vdW-DF-cx run on monoclinic BaCO3 (space group P21/m), at 4 GPa finished: calculated smallest direct gap = 4.822 eV
DFT-r2SCAN run on Ti2N2S (space group I4/mmm, No. 139) finished: calculated smallest direct gap = 0.552 eV
evGW0@PBEsol run on CdZnTe2 (space group P-4m2, No. 115) finished: calculated smallest direct gap = 1.647 eV
GW (G0W0 from r2SCAN) run on Pb4Cd2S3Se3 (space group C2/m, No. 12), uniaxial strain ∥ [010]: +2.25% finished: calculated smallest direct gap = 1.073 eV
DFT-HSE06 run on SiSe2 (space group I-42d), at 3 GPa finished: calculated smallest direct gap = 2.986 eV
DFT (LDA) run on FrRbAg2Te2 (space group P-3m1, No. 164) finished: calculated smallest direct gap = 0.179 eV
DFT (LDA) run on lanthanum copper oxysulfide (space group P4/nmm, No. 129) finished: calculated smallest direct gap = 1.544 eV; vs expt.: band gap = 3.1 eV
HSEsol run on MgZn3S2Se2 (space group R3m, No. 160) finished: calculated smallest direct gap = 0.910 eV
DFT-HSE06 run on ZnSiF6 (space group Fm-3m) finished: calculated smallest direct gap = 8.263 eV
GW (G0W0 from PBE) run on Ca2PbBr6 (space group C2/m, No. 12) finished: calculated smallest direct gap = 5.028 eV
DFT-HSE06 run on GaAl2N3 (space group Immm, No. 71), uniaxial strain ∥ [010]: -2.4% finished: calculated smallest direct gap = 4.168 eV; vs expt.: GaAl2N3 (alloy, P63mc): band gap = 4.87 eV (film, optical transmittance and reflectance)
B3PW91 run on Cs2PdH4 (space group P42/mnm, No. 136), uniaxial strain ∥ [001]: +2.4% finished: calculated smallest direct gap = 4.586 eV
DFT-HSE06 run on Rb2GeF4Br2 (space group I4/mmm, No. 139), (100) plane strained biaxially by +2.25%, remaining dimensions unchanged finished: calculated smallest direct gap = 5.424 eV
r2SCAN+D3(BJ) run on Ga2PSb (space group Cm) finished: calculated smallest direct gap = 0.761 eV
mTASK run on Cu2Ga2SeTe3 (space group C2) finished: calculated smallest direct gap = 1.015 eV
DFT-HSE06 run on CdAl2SiN4 (space group I-42m), at 10 GPa finished: calculated smallest direct gap = 4.755 eV